crystal & space group & system & experiment & theory & remark & result \\
\hline
periclase (magnesium oxide) & - & uniaxial strain ∥ [111]: -2.4%, transverse dimensions constant & unstrained MgO (Fm-3m): band gap = 7.7 eV (approximate) & PBE0@PBE & - & computed band gap 7.72 eV \\
Co$_3$Pd$_3$FeMn & P2/m & (010) in-plane biaxial strain of +4.5% & - & AM05 & - & net spin moment 1.59 μB/atom \\
In$_2$B$_5$P$_7$ & R3m & - & - & PBEsol & - & density of states N(E) averaged over approximately E$_F$ ± 0.4 eV 0.211 states/eV per atom \\
ordered W$_{0.25}$Mo$_{0.75}$N & P6$_3$mc & - & - & LDA (VWN) & - & density of states N(E) averaged over approximately E$_F$ ± 0.4 eV 0.405 states/eV per atom \\
NiCo$_4$Hf$_5$ & P4/mmm & (001) in-plane biaxial strain of +2% & - & PBEsol & doubtful & strain energy per atom 10.07 meV per atom \\
Pb2SbTaO6 & Pmm2 & at 1.5 GPa & - & PBE & - & length of lattice vector a 3.965 Å; cell parameter along the b axis 8.052 Å; c 5.169 Å; density 8.182 g cm⁻³; mean nearest-neighbour distance 2.066 Å; ⟨d$_{NN}$⟩ (Sb site, 5-fold coordination) 2.218 Å \\
MnCoFe$_2$ & P4/mmm & - & - & LDA & - & density of states N(E) averaged over approximately E$_F$ ± 0.2 eV 1.550 states/eV per atom; average v$_F$ 2.863 10⁵ m/s; maximum local spin moment 0.001 Bohr magnetons \\
SiGe & P63mc & -4.5% biaxial strain in the (0001) plane, other dimensions held & - & PET-OMat-S (machine-learned potential) & - & lowest zone-center optical phonon frequency (negative if imaginary) 51.07 cm⁻¹ \\
TiNiLa$_2$O$_6$ & P4/mmm & at the lattice parameters of La$_2$NiHfO$_6$ & unstrained TiNiLa2O6 (P21/c): ordered moment = 2.05 μB (for Ni, 1.5 K, neutron powder diffraction) & PBEsol & - & density of states N(E) averaged over approximately E$_F$ ± 0.2 eV 0.200 states/eV per atom; spin polarization near the Fermi level 6.05 %; maximum local spin moment 0.474 Bohr magnetons \\
K2TaVO6 & Fm-3m & - & - & PBE & doubtful & direction-averaged hole mass m$_h$ (harmonic mean) 1.465 mₑ \\
NiFe$_4$Mn$_3$ & C2/m & - & - & PBEsol & - & ⟨d$_{NN}$⟩ (Ni site, 8-fold coordination) 2.424 Å \\
chalcopyrite CuInSe2 & I-42d & -1.5% biaxial strain in the (001) plane & - & PBEsol & - & lowest zone-center optical phonon frequency (negative if imaginary) 55.67 cm⁻¹ \\
CdCu2O3 & P3m1 & - & - & MACE-MPA-0 (machine-learned potential) & - & mean atomic volume 13.2 Å3/atom \\
ordered Mg$_{0.5}$Zn$_{0.5}$Se & R3m & - & - & PBEsol & - & elastic constant C$_{33}$ 96.36 GPa; elastic constant C$_{44}$ 15.98 GPa \\
tellurium (Te) & Pm$\bar{3}$m & -3% strain applied along the [110] axis & unstrained Te (trigonal): band gap = 0.33 eV (300 K, direct) & PBEsol & - & computed band gap 0.00 eV \\
Pt$_2$Mn$_3$W$_3$ & P$\bar{6}$m2 & - & - & WC & doubtful: it includes the strain energy of another functional's geometry & formation enthalpy -0.05 eV/atom \\
Sn$_2$TiSe$_6$ & - & ultrathin sheet, uniaxially strained by -3% along a shortest lattice vector & - & PBE & - & in-plane lateral strain 0.755 % \\
ordered Na$_{0.25}$Rb$_{0.75}$H & Fmm2 & - & - & r2SCAN & - & effective mass of electrons 0.54 mₑ \\
In$_3$CuCo & P3m1 & - & - & PBEsol & - & computed band gap 0.00 eV \\
ordered ZrPCl$_{0.5}$Br$_{0.5}$ & - & ultrathin sheet, -1% in-plane biaxial strain & - & AM05 & - & strain energy per atom 0.898 meV per atom; average in-plane stress (tensile positive) -0.043 N/m \\
ordered In$_{0.6}$Ga$_{0.2}$Al$_{0.2}$Sb & Cm & - & - & PET-MAD-S 1.6+D3(BJ) (machine-learned potential) & - & bulk modulus K 46 GPa \\
zinc telluride (ZnTe) & F$\bar{4}$3m & - & volume = 28.22 Å³/atom (diffraction) & PET-OMAD-S (machine-learned potential) & - & mean atomic volume 28.0 Å3/atom \\
ReNbS$_2$Se$_2$ & R3m & - & - & PBE+D3(BJ) & - & mean atomic volume 18.6 Å3/atom \\
Fe2CoNiB4 & Pm & -1% biaxial strain in the (001) plane & - & PBE & - & density of states N(E) averaged over approximately E$_F$ ± 0.2 eV 0.484 states/eV per atom; spin polarization near the Fermi level -55.31 %; maximum local spin moment 0.901 Bohr magnetons; strain energy per atom 2.020 meV per atom; half-trace of the in-plane stress tensor (compression negative) -4.103 GPa \\
TaBiPb$_2$O$_6$ & Amm2 & (001) in-plane biaxial strain of -0.5% & - & HSE06@PBE & doubtful: the step to a band edge, which was taken from another method's bands, may not hold here & computed band gap 2.35 eV \\
ordered W$_{0.5}$Mo$_{0.5}$Co$_3$ & P$\bar{6}$m2 & (11$\bar{2}$0) in-plane biaxial strain of +0.8% & - & PET-OMat-S (machine-learned potential) & - & strain energy per atom 2.075 meV per atom; half-trace of the in-plane stress tensor (compression negative) 3.601 GPa \\
Sn$_2$GeSi$_4$ & R3m & (0001) in-plane biaxial strain of +1% & - & PBE & - & length of lattice vector a 4.143 Å; c 71.45 Å; density 3.962 g cm⁻³; mean nearest-neighbour distance 2.483 Å; distance from tin to the closest atom in its first coordination shell 2.572 Å; longest Sn–X distance (X = first-shell neighbor) 2.761 Å \\
CdZn2O3 & I-4m2 & - & - & PBEsol & without LO-TO splitting & highest optical phonon frequency at Γ 511 cm⁻¹ \\
ordered AlP$_{0.5}$As$_{0.25}$Sb$_{0.25}$ & Pmm2 & +1% strain applied along the [010] axis & - & PBEsol & - & computed band gap 0.45 eV \\
Ta$_3$HfC$_4$ & Pm$\bar{3}$m & - & - & r2SCAN & - & mean atomic volume 11.4 Å3/atom \\
AlCo$_2$Ti & P4/mmm & -2.4% strain applied along the [001] axis & - & PBE & - & lowest zone-center optical phonon frequency (negative if imaginary) 194.5 cm⁻¹ \\
silica (SiO$_2$) & P3$_1$21 & (0001) in-plane biaxial strain of +1.2% & - & non-SCC DFTB (tight binding) & - & strain energy per atom 0.841 meV per atom; half-trace of the in-plane stress tensor (compression negative) 0.883 GPa \\